Calculated properties

Q: What does AM05 give for Fe2Pd3Ni3 (Pm)?
A: The density of states within about 0.2 eV of the Fermi energy is 1.048 states/eV per atom, the spin polarisation in the vicinity of the Fermi level is -64.66 % and the largest atomic spin magnetic moment is 2.794 μB.

Q: What does TM give for cubic TiCu3 (Fm-3m)?
A: The density of states within about 0.2 eV of the Fermi energy is 0.720 states/eV per atom and the average Fermi velocity is 3.334 10⁵ m/s.

Q: What does DFT-PBEsol give for tetragonal Sc3Ru2Ga (P4/mmm) ((001)-plane biaxial strain: +2%)?
A: The density of states within about 0.2 eV of the Fermi energy is 0.496 states/eV per atom, the elastic strain energy is 8.538 meV per atom and the average in-plane stress (tensile positive) is 3.793 GPa.

Q: What does DFT-r2SCAN give for Ti3TaTl2C2 (P3m1) (at 1.5 GPa)?
A: The density of states within about 0.2 eV of the Fermi energy is 0.359 states/eV per atom.

Task: estimate the DFT-PBEsol result for VNbWRu3 (P4mm) (+1.6% biaxial strain in the (001) plane, other dimensions held).
Answer: density of states within about 0.2 eV of the Fermi energy 0.972 states/eV per atom, elastic strain energy 12.31 meV per atom and average in-plane stress (tensile positive) 8.582 GPa

Q: What does DFT (LDA) give for monoclinic Pt3Ni4 (C2/m)?
A: The density of states within about 0.2 eV of the Fermi energy is 1.703 states/eV per atom, the spin polarisation in the vicinity of the Fermi level is -47.66 % and the largest atomic spin magnetic moment is 0.628 μB.

Q: What does LDA+U give for cubic SrCaFeGeO6 (F-43m) (with the lattice vectors of SrCaFeSnO6)?
A: The density of states within about 0.2 eV of the Fermi energy is 0.542 states/eV per atom, the spin polarisation in the vicinity of the Fermi level is 15.87 % and the largest atomic spin magnetic moment is 4.033 μB.

Task: estimate the HSE06+D3(BJ) result for 2H-TaSe2 (P6_3/mmc) (uniaxial strain ∥ [1-100]: +2.4%).
Answer: density of states within about 0.2 eV of the Fermi energy 0.637 states/eV per atom, elastic strain energy 5.774 meV per atom and σ_uniaxial (tensile > 0) 3.844 GPa

Q: What does DFT-r2SCAN give for tetragonal MgCo2Sn (P4/mmm)?
A: The density of states within about 0.2 eV of the Fermi energy is 0.508 states/eV per atom, the average Fermi velocity is 2.285 10⁵ m/s, the Hill-averaged shear modulus G_H is 79.58 GPa, the Hill-averaged Young's modulus is 201.8 GPa, the elastic modulus C11 is 259.4 GPa and the elastic modulus C12 is 58.57 GPa.

Experimentally, URhSn (P-62m) has an ordered moment of 2.1 μB (for U, by neutron scattering).
Task: estimate the DFT-r2SCAN result for URhSn (P-62m).
Answer: density of states within about 0.2 eV of the Fermi energy 0.878 states/eV per atom, spin polarisation in the vicinity of the Fermi level 67.29 % and largest atomic spin magnetic moment 2.233 μB

Task: estimate the DFT-r2SCAN result for NdPd2Pb2 (I4/mmm) (remark: not the ground state; doubtful).
Answer: density of states within about 0.2 eV of the Fermi energy 1.048 states/eV per atom and spin polarisation in the vicinity of the Fermi level 43.45 %

Q: What does r2SCAN+rVV10 give for HfZrTaO6 (I4mm)?
A: The density of states within about 0.2 eV of the Fermi energy is 0.539 states/eV per atom.

Task: estimate the SOGGA result for V4InAlC2 (P-6m2) (at 6 GPa).
Answer: density of states within about 0.2 eV of the Fermi energy 0.567 states/eV per atom

Task: estimate the DFT-HSE06 result for hexagonal Ti6CuTe2 (P-62m).
Answer: density of states within about 0.2 eV of the Fermi energy 0.365 states/eV per atom

Q: What does DFT-PBEsol give for Cu7Ag (P-6m2)?
A: The density of states within about 0.2 eV of the Fermi energy is 0.346 states/eV per atom.

Task: estimate the DFT (LDA) result for trigonal AlSe2 (P-3m1).
Answer: density of states within about 0.2 eV of the Fermi energy 0.660 states/eV per atom and average Fermi velocity 5.313 10⁵ m/s

Task: estimate the TM result for orthorhombic In3B2NAs4 (Imm2).
Answer: density of states within about 0.2 eV of the Fermi energy 0.172 states/eV per atom

Q: What does DFT (LDA) give for monoclinic Hf4N3 (C2/m)?
A: The density of states within about 0.2 eV of the Fermi energy is 0.355 states/eV per atom.

Task: estimate the MS1 result for Ce2GeCl2 (P-3m1) (at 6 GPa).
Answer: density of states within about 0.2 eV of the Fermi energy 0.826 states/eV per atom, spin polarisation in the vicinity of the Fermi level 93.68 % and largest atomic spin magnetic moment 0.875 μB

As measured, Ni0.5Pt0.5 (alloy, Fm-3m) has an ordered moment of 0.28 μB (for Ni, magnetic diffuse neutron scattering).
Task: estimate the DFT (LDA) result for CuAu-type NiPt.
Answer: density of states within about 0.2 eV of the Fermi energy 1.857 states/eV per atom, average Fermi velocity 2.906 10⁵ m/s, largest atomic spin magnetic moment 0.001 μB and spin polarisation in the vicinity of the Fermi level -25.36 %

Task: estimate the DFT-HSE06 result for In3S (Imm2) (remark: doubtful: it relaxed to a cell whose proportions differ from the given one's by over 8%).
Answer: density of states within about 0.2 eV of the Fermi energy 0.243 states/eV per atom and average Fermi velocity 7.924 10⁵ m/s

Task: estimate the DFT-r2SCAN result for orthorhombic Ti2Ga (Cmcm) (under +3% shear between [001] and [100]) (remark: doubtful: the average over energy may be far from the value at the Fermi level itself, and can even change the other way).
Answer: density of states within about 0.2 eV of the Fermi energy 0.872 states/eV per atom

Task: estimate the DFT-HSE06 result for tetragonal Zr2Pd2Sn (P4/mbm).
Answer: density of states within about 0.2 eV of the Fermi energy 0.379 states/eV per atom

Task: estimate the DFT-PBEsol result for monoclinic Ni2Ru (P2/m).
Answer: density of states within about 0.2 eV of the Fermi energy 1.581 states/eV per atom, spin polarisation in the vicinity of the Fermi level -7.91 % and largest atomic spin magnetic moment 0.191 μB